Simulation summary

r2SCANh predicts that ZnCs2Ge3Te8 (P2_12_12_1) (on the r2SCAN+rVV10 structure) has a calculated band gap of 1.19 eV. As measured, it has a band gap of 1.07 eV (orthorhombic).

HLE17 predicts that CsGeB3O7 (Pna2_1) (on the r2SCAN structure) has a calculated band gap of 5.80 eV. Measurements on it find a band gap of 5.76 eV.

G0W0 from PBE predicts that In2Li2GeS6 (Cc) (on the r2SCAN structure) has a calculated band gap of 3.50 eV. When In2Li2GeS6 (Cc) is measured, the band gap is 3.45 eV.

G0W0 from r2SCAN, plus r2SCAN's shift by spin-orbit coupling predicts that alpha-GeSe (on the r2SCAN+rVV10 structure) has a calculated band gap of 1.51 eV. In the lab, it shows a band gap of 1.08 eV (indirect).

QSGW predicts that NbS2Cl2 (C2/m) (on the r2SCAN+rVV10 structure) has a calculated band gap of 3.38 eV. Experiment gives NbS2Cl2 (C2/m) a band gap of 1.89 eV (single crystal, 298 K, indirect, optical absorption).

LC-ωPBE gives sulvanite Cu3VS4 (P-43m) (on the r2SCAN structure) a calculated band gap of 6.77 eV. Experiment gives Cu3VS4 (P-43m) an optical gap of 1.3 eV (at an unstated temperature, by infrared absorption).

RPBE gives NaSc(SeO3)2 (Pnma) a calculated band gap of 3.93 eV. When NaSc(SeO3)2 (Pnma) is measured, the optical gap is 5.5 eV (298 K, UV-vis diffuse reflectance).

G0W0 from r2SCAN gives In2Te3 (indium telluride) (Imm2) (on the r2SCAN+rVV10 structure) a calculated band gap of 1.21 eV. In the lab, In2Te3 (α, F-43m) shows a band gap of 1.2 eV (0 K).

r2SCAN+D4 gives MoI2 (molybdenum iodide) (Cmce) a calculated band gap of 1.90 eV.

LDA predicts that Pb4B2O10S (P2_1/c) has a calculated band gap of 2.93 eV. When Pb4B2O10S (P21/c) is measured, the band gap is 4.03 eV (monoclinic).

r2SCAN0 predicts that CdI2-type CoBr2 has a calculated band gap of 5.02 eV. When CoBr2 (P-3m1) is measured, the band gap is 3.0 eV (film, 1 layer, scanning tunnelling spectroscopy).

HSEsol gives GaNb4S8 (gallium niobium sulfide) (F-43m) a calculated band gap of 0.00 eV. When it is measured, the band gap is 0.13 eV (cubic lacunar spinel, single crystal, 300 K, infrared reflectivity).

vdW-DF-cx predicts that tetragonal rutile SnO2 has a calculated band gap of 0.94 eV. In the lab, SnO2 (P42/mnm) shows a band gap of 3.8 eV (rutile, powder, UV-vis-NIR diffuse reflectance).

QSGW predicts that Bi12TiO20 (I23) (on the r2SCAN structure) has a calculated band gap of 4.69 eV. In experiments on it, the band gap is 3.1 eV (optical absorption edge).

vdW-DF3-opt2 predicts that Zn2P2S6 (C2/m) has a calculated band gap of 1.90 eV. Measurements on Zn2P2S6 (C2/m) find a band gap of 3.5 eV.

CAM-B3LYP gives demicheleite-(Cl) (BiSCl) (Pnma) (on the r2SCAN+rVV10 structure) a calculated band gap of 5.13 eV. Experimentally, it has a band gap of 1.89 eV (SbSI type).

AM05 gives Cs2CrO4 (cesium chromium oxide) (Pnma) a calculated band gap of 3.20 eV.

PBE0 gives PtAs2 (Pa-3) a calculated band gap of 1.23 eV. As measured, it has a band gap of 0.8 eV (thermal gap).

HSE06 gives alpha-FeP4 (P21/c) (on the r2SCAN structure) a calculated band gap of 2.05 eV. In the lab, it shows a band gap of 0.32 eV (monoclinic, 300 K, thermal gap, twice the resistivity activation energy, resistivity vs temperature).

HSE06+D3 gives YAB (YAl3(BO3)4) (R32) a calculated band gap of 7.44 eV. Experiment gives it an optical gap of 7.29 eV (vacuum-ultraviolet transmission cutoff).

B3LYP predicts that K3Ta2AsS11 (Cc) (remark: it relaxed far from the starting structure) has a calculated band gap of 3.23 eV. When it is measured, the optical gap is 2.21 eV (powder, electronic absorption spectroscopy).

revPBE+D3 predicts that LaPdBi (F-43m) has a calculated band gap of 0.32 eV. When LaPdBi (F-43m) is measured, the band gap is 0.05 eV (polycrystal, Arrhenius slope of high-temperature resistivity).

r2SCANh predicts that calcite-type GaBO3 (R-3c) (on the r2SCAN structure) has a calculated band gap of 6.02 eV.

HSE06 gives Sc2Cu2Sr3O5S2 (I4/mmm) (on the r2SCAN structure) a calculated band gap of 3.10 eV. In the lab, it shows a band gap of 3.14 eV (undoped).

HSE06 gives defect chalcopyrite HgGa2Se4 (I-4) (on the r2SCAN+rVV10 structure) a calculated band gap of 1.87 eV. Experiment gives HgGa2Se4 (I-4) a band gap of 1.95 eV (defect chalcopyrite, 298 K).

HSE06 predicts that Na6Si3OS8 (P2_1/c) (on the r2SCAN structure) has a calculated band gap of 4.59 eV. Measurements on Na6Si3OS8 (monoclinic) find a band gap of 3.57 eV.

mBJ gives KSb (P21/c) (on the r2SCAN+rVV10 structure) a calculated band gap of 1.18 eV. When it is measured, the band gap is 0.9 eV.

B3LYP predicts that CsCuS6 (cesium copper sulfide) (P-1) (remark: it relaxed far from the starting structure) has a calculated band gap of 2.88 eV. In the lab, it shows a band gap of 2.2 eV.

HSE06 with spin-orbit coupling gives Bi2Mo3O12 (bismuth molybdenum oxide) (P2_1/c) (on the r2SCAN structure) a calculated band gap of 3.45 eV. Experimentally, it has a band gap of 2.88 eV.

r2SCANh gives geversite (PtSb2) a calculated band gap of 0.27 eV. In the lab, it shows a band gap of 0.11 eV (single crystal, thermal gap, resistivity).

optB86b-vdW predicts that Sn2ZnSr2OS6 (P-42_1m) has a calculated band gap of 1.85 eV. Measurements on it find a band gap of 3.52 eV (tetragonal).

HSE06, corrected for spin-orbit coupling predicts that CsBi3Se5 (Pnma) has a calculated band gap of 0.90 eV.